{"formula": "TbSBr", "sg": "P4/nmm", "xc": "PBEsol+U", "magnetic moment [μB/atom]": 2.0}
{"formula": "In₈P₄As₃Sb", "sg": "P3m1", "xc": "PBEsol", "remark": "without LO-TO splitting", "highest zone-center phonon [cm-1]": 319}
{"formula": "KHI₂", "sg": "I4/mcm", "case": "under biaxial strain of -1.5% in the (001) plane", "xc": "DD-r2SCANH", "calculated band gap [eV]": 5.9}
{"formula": "W3Te4", "sg": "P63/m", "xc": "HSE06", "calculated band gap [eV]": 0.0}
{"formula": "Hf₅Ni", "sg": "P4/mmm", "xc": "r2SCAN", "lowest optical phonon at the zone centre (negative if imaginary) [cm⁻¹]": 49.79}
{"formula": "OsO₂", "sg": "P4₂/mnm", "measured": "resistivity = 60 μΩ cm (single crystal, 300 K, approximate), resistivity = 30.7 μΩ cm (295 K)", "xc": "r2SCAN", "resistivity from phonons at 300 K (in the basal plane) [μΩ cm]": 17.58, "resistivity from phonons at 300 K (along c) [μΩ cm]": 23.22, "electron-phonon coupling constant λ": 0.315, "electrons' mean free path at 300 K [nm]": 10.56}
{"formula": "ZnIn2S2Se2", "sg": "C2", "xc": "HSE06", "lattice constant a [Å]": 7.921, "lattice constant b [Å]": 11.43, "lattice constant c [Å]": 5.661, "density [g/cm³]": 4.688, "mean distance to the nearest neighbour [Å]": 2.436, "β of the conventional cell [°]": 134.4}
{"formula": "Sc₃Pt₂Au", "sg": "P4/mmm", "xc": "LDA", "remark": "doubtful: it includes the strain energy of another functional's geometry", "formation energy [eV/atom]": -1.1}
{"formula": "IrPdNi₂Si₂", "sg": "P4mm", "xc": "SevenNet-l3i5 (machine-learned potential)", "volume [Å³/atom]": 13}
{"formula": "Ni₂PdSn", "sg": "P4/mmm", "xc": "r2SCAN", "formation energy [eV/atom]": -0.2}
{"formula": "Co4N", "sg": "Pm-3m", "measured": "Co4N (Pm-3m): ordered moment = 1.48 μB (film, for Co, 300 K, XMCD)", "xc": "AM05", "density of states within about 0.2 eV of the Fermi level [states/eV per atom]": 1.353, "spin polarisation near the Fermi level [%]": -78.27, "largest spin moment on one atom [μB]": 1.893}
{"formula": "La₄Se₃S₃", "sg": "Pmc2₁", "xc": "rev-vdW-DF2", "calculated band gap [eV]": 0.9}